With DFT (PBEsol), we obtain for an isolated sheet of AlBN$_2$ an electron affinity χ of 1.97 eV.

With PBE+D3(BJ), we obtain for rock-salt NaBr [Fm-3m] (-1.2% biaxial strain in the (001) plane) a lowest optical phonon frequency at Γ (imaginary shown as negative) of 138.4 1/cm, an average high-frequency dielectric constant of 2.930, a static refractive index n(0) averaged over directions of 1.712 and a Δn (n$_e$ − n$_o$) of 0.000. Experimentally, unstrained NaBr (Fm-3m) has an electronic permittivity of 2.64 (square of refractive index) and a refractive index of 1.641 (at 589 nm, 298 K).

With DFT (PBE), we obtain for MgZnSSe [P3m1, No. 156] a V/N of 23.4 A^3/atom.

Calculations on CuPt-ordered In$_{0.5}$Al$_{0.5}$P with SCAN (remark: doubtful: it includes the strain energy of another functional's geometry) yield a ΔE$_f$ of -0.53 eV per atom.

Calculations on CuSbTe$_2$ (copper antimony ditelluride) [R$\bar{3}$m, No. 166] with MACE-MPA-0 (machine-learned potential) yield a V/N of 26.0 A^3/atom.

With DFT (PBEsol), we obtain for CoNi$_7$Si$_3$Ge [Pm, No. 6] a cell parameter a of 4.945 Å, a cell length b of 3.703 Å, a lattice parameter c of 7.070 Å, a crystal density of 8.039 g cm⁻³, an avg. NN distance r$_{NN}$ of 2.306 Å and an angle β between the conventional lattice vectors a and c of 90.44 °.

Calculations on MnFe3 [P2/m] with DFT (PBEsol) yield a cell parameter a of 2.389 Å, a cell length b of 3.942 Å, a lattice parameter c of 4.625 Å, a crystal density of 8.610 g cm⁻³, an avg. NN distance r$_{NN}$ of 2.389 Å and an angle β between the conventional lattice vectors a and c of 99.92 °.

Calculations on hexagonal WMoP2Cl2 [P-6m2] (at 1.5 GPa) with PBE+D3(BJ) yield a dilatation ΔV/V of -2.166 %.

With DFT-LDA, we obtain for tetrataenite (NiFe) a V/N of 10.5 A^3/atom. In experiments on it, the volume is 11.49 Å³/atom (diffraction).

Calculations on MgNd [P4/mmm, No. 123] (+1% biaxial strain in the (001) plane) with DFT (PBEsol) yield a calculated E$_{gap}$ of 0.00 eV.

Calculations on WO3 [Cmcm] (+1.5% shear strain between [001] and [100]) with DFT (PBE) yield a conduction-band effective mass of 0.37 m0. As measured, unstrained WO3 (P21/c) has an electron mass of 0.9 m_e (298 K, approximate value).

Calculations on VWO$_5$ [I4mm, No. 107] (on the lattice of HfWO5) with DFT (PBEsol) yield a mean density of states in a window of roughly ±0.2 eV centred on E$_F$ of 0.369 states/eV per atom, a spin polarization near E$_F$ of 79.71 % and a largest local spin magnetic moment μ$_{spin}$ of 0.698 μB.

With HSE06 hybrid DFT, we obtain for ordered In$_{0.75}$Ga$_{0.25}$P [Pmm2, No. 25] a calculated E$_{gap}$ of 1.70 eV. Experiment gives In0.75Ga0.25P (P63mc) a band gap of 1.6 eV (nanostructure, 10 K, photoluminescence assigned to band-to-band emission).

Calculations on TiCoTe$_4$ [P2/m, No. 10] with HSE03 yield a calculated E$_{gap}$ of 0.00 eV.

With r2SCAN+rVV10, we obtain for PbAl2HfO6 [P4/mmm] a ΔE$_f$ of -2.81 eV per atom.

Calculations on ZrWTe8 [P422] (+1% biaxial strain in the (110) plane) with DFT (PBEsol) yield a mean density of states in a window of roughly ±0.2 eV centred on E$_F$ of 0.284 states/eV per atom, a total energy per atom referenced to zero strain of 1.457 meV per atom and an avg. in-plane stress (+ = tension) of 0.841 GPa.

Calculations on ordered Mg$_{0.75}$Zn$_{0.25}$Se [Pm$\bar{3}$m, No. 221] with DFT (PBE) yield a calculated E$_{gap}$ of 0.00 eV.

Calculations on ordered Cd$_{0.8}$Hg$_{0.2}$Se [I$\bar{4}$, No. 82] with MACE-MPA-0 (machine-learned potential) yield a bulk elastic modulus of 39 GPa.

Calculations on TiGe3O8 [C2/m] with r2SCAN meta-GGA yield a direction-averaged hole mass m$_h$ (harmonic mean) of 1.445 m0.

With GFN1-xTB (tight binding), we obtain for PbSi$_4$C$_3$Ge$_2$ [I$\bar{4}$m2, No. 119] (on the lattice of SnSi4C3Ge2) a mean density of states in a window of roughly ±0.2 eV centred on E$_F$ of 0.070 states/eV per atom.

Calculations on TaNbC [P-3m1] (+0.75% biaxial strain in the (11-20) plane) with DFT (PBE) yield a total energy per atom referenced to zero strain of 2.366 meV per atom and an avg. in-plane stress (+ = tension) of 3.495 GPa.

With optB88-vdW, we obtain for ordered Hf$_{0.5}$Zr$_{0.5}$Cl$_4$ [P$\bar{1}$, No. 2] a calculated direct band gap of 3.511 eV.

With DFT-LDA, we obtain for an isolated sheet of BiSbSTe$_2$ (remark: doubtful) an IP of 5.38 eV.

With PET-OMat-S (machine-learned potential), we obtain for In$_2$AlSb$_3$ [C222$_1$, No. 20] an energy difference ΔE with respect to the I$\bar{4}$m2 ordered configuration of -4.382 meV per atom.

With PW91, we obtain for CoNi$_3$Ge$_2$Si$_2$ [Pm, No. 6] (remark: doubtful: it includes the strain energy of another functional's geometry) a ΔE$_f$ of -0.38 eV per atom.

Calculations on LaOCl (lanthanum oxychloride) [P4/nmm, No. 129] with DFT (PBE) yield a V/N of 20.1 A^3/atom. As measured, it has a volume of 19.46 Å³/atom (diffraction).

With PET-OMat-S (machine-learned potential), we obtain for HfTi$_2$NiSi$_4$ [Pm, No. 6] a V/N of 15.4 A^3/atom.

Calculations on Si$_2$GeN$_4$ [P2$_1$/m, No. 11] (+1% uniaxial strain along [100]) with HSE06@PBE yield a calculated E$_{gap}$ of 5.39 eV.

Calculations on HfSiC2 [P63mc] with HSE03 yield a calculated direct band gap of 1.576 eV.

Calculations on Ti$_{12}$Pb$_2$TlSn [P$\bar{6}$m2, No. 187] with rev-vdW-DF2 (remark: doubtful: it includes the strain energy of another functional's geometry) yield a ΔE$_f$ of -0.13 eV per atom.

Calculations on MgO (magnesia) [Fm$\bar{3}$m, No. 225] (+1.2% biaxial strain in the (111) plane) with DFT (PBE) yield a cell parameter a of 4.275 Å, a crystal density of 3.426 g cm⁻³, an avg. NN distance r$_{NN}$ of 2.138 Å, a shortest bond length from Mg to its first coordination sphere of 2.138 Å, a maximum first-shell bond length around magnesium of 2.138 Å and a strain along the (111) plane normal of -0.398 %. When unstrained MgO (face-centred cubic, Fm-3m) is measured, a = 4.203 Å. When unstrained MgO (periclase, Fm-3m) is measured, the density is 3583 kg/m³.

Calculations on brownmillerite-type Sr$_2$In$_2$O$_5$ with DFT (PBE) yield a cell parameter a of 15.97 Å, a cell length b of 6.146 Å, a lattice parameter c of 5.921 Å, a crystal density of 5.541 g cm⁻³ and an avg. NN distance r$_{NN}$ of 2.189 Å. Measurements on Sr2In2O5 (Ima2) find a = 15.84, b = 6.049, c = 5.81 Å (diffraction, on the paper's own axes).